* LaYO3 in P21/m, (010) surface, 3.8 Å film: PBE mean distance to the closest neighbouring atom 2.189 angstrom, film thickness t from the outermost nuclear positions 2.488 angstrom, shortest interatomic distance d_min 2.117 angstrom
* HfSnS2Se2 in P2/m: SevenNet-0+D3(BJ) (machine-learned potential) compression modulus 34 GPa
* zinc-blende ZnS in F-43m, (110) surface, 7.6 Å film: r2SCAN mean distance to the closest neighbouring atom 2.272 angstrom, film thickness t from the outermost nuclear positions 6.003 angstrom, shortest interatomic distance d_min 2.256 angstrom
* As2Ga3P(0 1 0) surface in Imm2, #44, 18.0 Å thin film: PBE E_vac − E_VBM 4.96 eV
* rock salt lithium hydride: HSE06 computed bandgap energy 4.04 eV
* diantimony trisulfide in Pnma, #62: LDA (remark: doubtful: it includes the strain energy of another functional's geometry) E_f -0.34 eV atom⁻¹ [experimental value: formation enthalpy -35.7 kcal/mol (291 K)]
* PtNiGe2 in Pmn21: r2SCAN+rVV10 computed bandgap energy 0.00 eV
* ordered Mg0.4Zn0.6O in R3m, #160, nitrogen incorporated on the oxygen sublattice (site 4 of 5), on 1 of 15 sublattice sites: PW91 (remark: doubtful: it includes the strain energy of another functional's geometry) substitution energy 4.66 eV
* wurtzite beryllium selenide(11-20) surface, 7.3 Å thin film: PBE E_surf 0.43 J/m2
* ordered CoP0.5As0.5(0 1 0) surface in Pmn21, #31, 5.2 Å thin film: PBEsol E_surf 2.00 J/m2
* K2AgAs in Cmcm, Sr substituting for K, 1 in 16: PBE unit cell dimension a 10.10 angstrom, lattice constant b 7.970 angstrom, c 6.113 angstrom, mean dopant-site bond length (CN = 15) 3.757 angstrom, atomic volume change ΔΩ/Ω0 -0.429 %
* ordered HfVGe0.5Si0.5 in P4mm, #99, molybdenum incorporated on the vanadium sublattice, on 1 of 8 sublattice sites: PBEsol substitution energy 0.18 eV
* rock salt titanium(IV) carbide(0 0 1) surface in Fm-3m, #225, 8.6 Å thin film: PBE average DOS within approximately ±0.2 eV of the Fermi level 0.155 states/eV per atom
* BiNa, (110)-oriented film, ≈14-Å-thick layer, film plane {100} in the underlying cubic frame: r2SCAN computed bandgap energy 0.00 eV
* Si2CGe in P63mc, neutral Si vacancy (3-fold site), 32-atom cell: LDA average DOS within approximately ±0.4 eV of the Fermi level 0.167 states/eV per atom
* C2PbSi(11-20) surface in P3m1, #156, 3.4 Å thin film: PBE mean distance to the closest neighbouring atom 1.918 angstrom, film thickness t from the outermost nuclear positions 2.403 angstrom, shortest interatomic distance d_min 1.748 angstrom
* ordered Sc0.75In0.25N in I4/mmm, #139, mercury incorporated on the indium sublattice, on 1 of 4 sublattice sites: PBE (remark: doubtful) total magnetization of the cell 0.202 Bohr magnetons, largest local spin magnetic moment μ_spin 0.033 Bohr magnetons
* Co3Ga12Ir in Amm2, #38: revPBE average DOS within approximately ±0.4 eV of the Fermi level 0.400 states/eV per atom, mixing energy relative to IrGa3 and CoGa3 in the P42/mnm structure -3.173 meV per atom
* BiIr2NbS8, nanosheet: LDA (remark: doubtful) CBM depth below vacuum 5.85 eV
* ScGaAlN3 in Imm2, (010) surface, 4.3 Å film: PBEsol CBM depth below vacuum 2.51 eV
* ordered Si0.875Ge0.125 in R3, #146: GFN1-xTB (tight binding) atomic volume 20.3 Å^3/atom
* As2B3Sb in Imm2, #44: HSE06@PBE computed lowest direct bandgap 1.985 eV
* iron monosulfide in P4/nmm, #129: LDA atomic volume 15.2 Å^3/atom [experimental value: volume 16.98 Å³/atom (diffraction)]
* ordered Ba0.5Sr0.5TiO3 in R3m, #160, neutral oxygen vacancy defect (5-fold site), calculated in a cell of 40 atoms: r2SCAN (remark: doubtful: the moment doesn't fit the electron count, so bands are partly filled on this k-mesh) computed largest eigenvalue gap in the neighborhood of the Fermi level 1.724 eV, computed electronic gap between occupied and empty levels 0.000 eV [experimental value: Ba0.5Sr0.5TiO3 (alloy, Pm-3m): optical gap 3.05 eV (film, spin-coated at 5500 rpm on Si(100), annealed 850 C, reflectance Tauc plot)]